1. NaMoGa2F6 (Fm-3m): MS1 highest spin moment of any atom 2.558 μ_B
2. CsRbCdNiF6 (F-43m), ferromagnetic order: r2SCAN highest spin moment of any atom 1.759 μ_B
3. GdVO4 (I41/amd): DD-RSH-CAM highest spin moment of any atom 6.920 μ_B
4. AgCrTe2 (Cm): PBEsol (remark: not the ground state) highest spin moment of any atom 2.724 μ_B
5. RbCaVI2Cl4 (C2), ferromagnetic order: WC highest spin moment of any atom 2.000 μ_B
6. RbKMnF6 (F-43m), ferromagnetic alignment: WC highest spin moment of any atom 2.374 μ_B
7. Ba2NiAs2 (I4/mmm): mTASK highest spin moment of any atom 1.232 μ_B
8. Na2ScTiO4 (P2/m), +2.4% biaxial strain in the (001) plane: HSE06 highest spin moment of any atom 0.870 μ_B
9. Mg2MoInO6 (R3), biaxial ε∥ = -1%, (0001) plane: LDA highest spin moment of any atom 0.689 μ_B
10. SrIrRhO6 (P-31m): HSE06 (remark: doubtful: the run may have ended in a false, metastable or unconverged electronic or spin state) highest spin moment of any atom 0.521 μ_B
11. langasite Ba3Fe3Si2TaO14, ferromagnetic alignment: LC-ωPBE highest spin moment of any atom 4.165 μ_B
12. Cs2MnF4 (cesium tetrafluoromanganate(II)) (I4/mmm): WC highest spin moment of any atom 4.596 μ_B
13. MgMoF6 (P-31c), -1.6% biaxial strain in the (0001) plane: r2SCAN highest spin moment of any atom 1.288 μ_B, total energy per atom referenced to zero strain 1.226 meV atom⁻¹, ⟨σ∥⟩ (tension positive) -0.999 GPa
14. FrKMnF5 (Pmmm), [001]–[100] shear strain: +3.6%: HSE06 highest spin moment of any atom 3.461 μ_B, total energy per atom referenced to zero strain 1.043 meV atom⁻¹, shear stress component 0.446 GPa
15. ErAlH6 (R-3m): PBEsol highest spin moment of any atom 2.710 μ_B
16. Na3FeAs2 (Ibam): PBE highest spin moment of any atom 2.850 μ_B
17. VTe2 (vanadium(IV) telluride) (P63mc), P = 1 GPa: HSE06 (remark: doubtful) highest spin moment of any atom 1.815 μ_B
18. CrBiSe2 (R-3m): HISS highest spin moment of any atom 3.133 μ_B
19. Mg2MnCl6 (C2/m), collinear AFM, moments changing sign from one (110) plane to the next: HSE06 highest spin moment of any atom 4.564 μ_B
20. CaFeSb2O6 (R3): vdW-DF-C09 highest spin moment of any atom 3.742 μ_B
21. MgVO3 (Cmcm), biaxial ε∥ = +0.8%, (100) plane: vdW-DF2 highest spin moment of any atom 0.968 μ_B
22. RbCrVCl6 (P-31c), biaxial ε∥ = +0.5%, (0001) plane: PBEsol highest spin moment of any atom 2.929 μ_B, total energy per atom referenced to zero strain 0.230 meV atom⁻¹, ⟨σ∥⟩ (tension positive) 0.273 GPa
23. BaLaFeTiO6 (I-4): r2SCAN (remark: not the ground state) highest spin moment of any atom 4.085 μ_B, optical transition energy (median) 6.398 eV
24. TiMnO3-II: HSE06 (remark: not the ground state) highest spin moment of any atom 4.554 μ_B [expt.: ordered moment = 3.9 μB (for Mn, 2 K, neutron diffraction)]